Calculated properties

crystal	space group	theory	theoretical bandgap energy [eV]	experimental value
Zn3WN4	Pmn2_1	an optimally tuned hybrid with spin-orbit coupling	3.91	band gap = 4.0 eV (powder, diffuse reflectance)